rSCAN run on monoclinic TiTa2NbC4 (P2/m), neutral niobium-site vacancy (VNb), 32-atom simulation cell, with respect to the elemental phases (remark: doubtful: it includes the strain energy of another functional's geometry) finished: defect formation energy = 5.0 eV
DFT-PBEsol run on cubic LiAlC (F-43m) (remark: doubtful) finished: lattice constant a = 4.892 Å, mean distance to the nearest neighbour = 2.118 Å
DFT-PBE run on orthorhombic In2Al2As3P (Fmm2), neutral antisite phosphorus on the aluminum sublattice (PAl), calculated in a cell of 40 atoms finished: calculated widest gap near the Fermi level = 0.522 eV, calculated gap between filled and empty levels = 0.522 eV
DFT (LDA) run on 3R-WS2 (R3m), sheet, 1 layer finished: ionization energy = 5.8 eV; vs experiment: WS2 (R3m): ionisation energy = 5.74 eV (film, 1 layer)